Computed values

Q: What does HSE give for LuO$_{2}$H (Pnma)?
A: The ΔE$_{f}$ is -2.71 eV per atom.

Q: What does r2SCAN+U+rVV10 give for Ti$_{2}$CsCl$_{7}$ (P2/c)?
A: The theoretical smallest direct gap is 1.93 eV.

Task: estimate the r²SCAN result for La2ZnSi3 (P6/mmm).
Answer: net magnetic moment μ 0.00 μB/atom

Q: What does HSE give for PrAsTe (Pnma) (remark: 4f levels left out)?
A: The theoretical smallest direct gap is 0.45 eV.

Task: estimate the GGA-PBE result for Ni$_{2}$CrB$_{3}$ (Cmcm).
Answer: average volume per atom 8.2 Å³/atom

Task: estimate the r²SCAN result for Cl$_{4}$O$_{3}$ (P-1).
Answer: mass per unit volume 2.00 g/cm3, formation energy with respect to competing phases 170 meV per atom and energy of cohesion 1.86 eV per atom

Q: What does r2SCAN+rVV10 give for AuTlS (Pnma)?
A: The net magnetic moment μ is 0.00 μB/atom.

Task: estimate the r2SCAN+D4 result for SiH$_{2}$F$_{2}$·H$_{2}$O (Cc).
Answer: average volume per atom 10.1 Å³/atom

Q: What does GGA-PBE give for YbTe (F-43m)?
A: The average volume per atom is 44.4 Å³/atom.
In the lab, YbTe (Fm-3m) shows a volume of 32.25 Å³/atom (diffraction).

Task: estimate the r2SCAN+D4 result for TaTeSe (P3m1).
Answer: ΔE$_{f}$ -0.64 eV per atom

Q: What does r2SCAN+rVV10 give for Ba2Si5Se12 (P1)?
A: The average volume per atom is 26.4 Å³/atom.

Task: estimate the r²SCAN result for AlBN$_{2}$ (Pna2$_{1}$).
Answer: net magnetic moment μ 0.00 μB/atom

Task: estimate the GGA-PBE result for MoTa$_{2}$B$_{2}$ (P4/mbm).
Answer: theoretical E$_{gap}$ 0.00 eV

Task: estimate the GGA-PBE result for Nb$_{4}$O$_{3}$ (Pm-3m).
Answer: net magnetic moment μ 0.00 μB/atom

Task: estimate the r2SCAN+rVV10 result for ZnNa$_{2}$SiS$_{4}$ (I-4).
Answer: theoretical E$_{gap}$ 3.87 eV

Q: What does HSE give for MnSeO$_{3}$ (Pnma)?
A: The theoretical E$_{gap}$ is 4.53 eV.

Task: estimate the r²SCAN result for Ir$_{2}$CoMnSi$_{2}$ (P2$_{1}$/m).
Answer: shear modulus 70 GPa and E 183 GPa

Task: estimate the HSE result for NeSrTa$_{2}$O$_{6}$ (P4/mmm).
Answer: theoretical smallest direct gap 4.20 eV, mass per unit volume 7.60 g/cm3 and formation energy with respect to competing phases 53 meV per atom

Q: What does r2SCAN+rVV10 give for In$_{2}$BaSiS$_{6}$ (Cc)?
A: The mass per unit volume is 3.91 g/cm3, the formation energy with respect to competing phases is 13 meV per atom and the energy of cohesion is 4.24 eV per atom.

Task: estimate the r²SCAN result for MoW$_{3}$S$_{4}$I$_{4}$ (R3m).
Answer: ΔE$_{f}$ -0.57 eV per atom

Task: estimate the r²SCAN result for Sn$_{3}$Lu$_{2}$Ge (Pmma).
Answer: average volume per atom 23.8 Å³/atom

Q: What does r2SCAN+rVV10 give for Bi$_{4}$Pt$_{5}$Te$_{2}$ (P-3m1)?
A: The current spin polarization (I$_{maj}$ − I$_{min}$)/(I$_{maj}$ + I$_{min}$) is 0.0 %.

Q: What does r2SCAN+U give for FeCrVO7 (R3)?
A: The average volume per atom is 16.3 Å³/atom.

Task: estimate the GGA-PBE result for Cs2BaEuI6 (R3).
Answer: maximum local magnetic moment 6.92 μB, volume magnetization μ$_{0M}$ 0.13 T and energy of the lowest non-ferromagnetic order relative to the ferromagnetic state 0.0 meV per magnetic atom

Task: estimate the r²SCAN result for SnIrLu (P-62m).
Answer: average volume per atom 20.2 Å³/atom

Task: estimate the r²SCAN result for B3 MgS.
Answer: mass per unit volume 2.06 g/cm3, formation energy with respect to competing phases 31 meV per atom and energy of cohesion 3.98 eV per atom
As measured, MgS (Fm-3m) has a cohesive energy of 4.04 eV per atom (with the zero-point energy taken out). As measured, MgS (cubic, Fm-3m) has a density of 2.68 g/cm³ (298 K).

Task: estimate the r²SCAN result for PbBaLi$_{2}$F$_{6}$ (Fm-3m).
Answer: mass per unit volume 6.49 g/cm3, formation energy with respect to competing phases 16 meV per atom and energy of cohesion 4.61 eV per atom

Q: What does r²SCAN give for TiCsF$_{4}$ (Cmmm) (remark: the magnetic order is undecided)?
A: The maximum local magnetic moment is 0.93 μB and the volume magnetization μ$_{0M}$ is 0.00 T.

Task: estimate the r2SCAN+rVV10 result for NiK$_{2}$Br$_{4}$ (I4/mmm).
Answer: mass per unit volume 3.70 g/cm3 and energy of cohesion 3.21 eV per atom

Task: estimate the r2SCAN+D4 result for GaSe$_{4}$Cl$_{3}$ (P1).
Answer: ΔE$_{f}$ -0.65 eV per atom

Task: estimate the GGA-PBEsol result for Zr6FeZn2 (P-62m).
Answer: ΔE$_{f}$ -0.20 eV per atom

Task: estimate the r2SCAN+rVV10 result for CaLa3CI3 (P-31m).
Answer: average volume per atom 31.4 Å³/atom